Calculated properties

compound	space group	case	method	remark	average volume per atom [Å3/atom]	measured
In$_6$AlP$_4$As$_3$	R3m, no. 160	-0.5% uniaxial strain parallel to [0001]	LDA	-	25	-
Ag$_2$ClBr	Imma, no. 74	-	PBE	-	24	-
Ca4GeN4	P21/c	-1.5% biaxial strain in the (010) plane	r2SCAN	-	15	-
SnGeSe$_4$	P$\bar{3}$m1, no. 164	-2.4% uniaxial strain parallel to [0001]	rev-vdW-DF2	-	24	-
PdMn	P4/mmm, no. 123	-	MACE-MPA-0 (machine-learned potential)	not the ground state; doubtful: it relaxed to a cell whose proportions differ from the given one's by over 8%	15	volume = 14.84 Å³/atom (diffraction)
cubic perovskite SnHfO$_3$	-	at 6 GPa	PBEsol	-	13	-
gallium arsenide	-	under biaxial strain of -0.8% in the (001) plane	PBE	-	24	unstrained GaAs (F-43m): volume = 22.59 Å³/atom (diffraction)
corundum-type gallium oxide	-	-	r2SCAN	-	10	Ga2O3 (C2/m): volume = 10.44 Å³/atom (273 K, diffraction)
GaAl$_2$PAs$_2$	P3m1, no. 156	at 4.5 GPa	PET-OMAD-S (machine-learned potential)	-	21	-
gold	-	-	PBE	-	18	volume = 16.96 Å³/atom (diffraction)
In$_3$AsSb$_2$	I$\bar{4}$m2, no. 119	under biaxial strain of +1.5% in the (001) plane	PBEsol	-	33	-
Pt$_3$Zn$_3$Sn$_2$	Pmm2, no. 25	under biaxial strain of +2% in the (010) plane	PET-MAD-S 1.6 (machine-learned potential)	-	17	-
KYTiO$_4$	P4/nmm, no. 129	-	PBEsol	-	13	-
In$_4$PAs$_3$	Cmm2, no. 35	-	PET-OMAD-S+D3(BJ) (machine-learned potential)	-	27	-
SrTl	Pm-3m	-	PBEsol	-	32	volume = 32.58 Å³/atom (diffraction)
lithium zinc nitride	P4/nmm, no. 129	-	LDA	-	10	LiZnN (F-43m): volume = 9.67 Å³/atom (diffraction)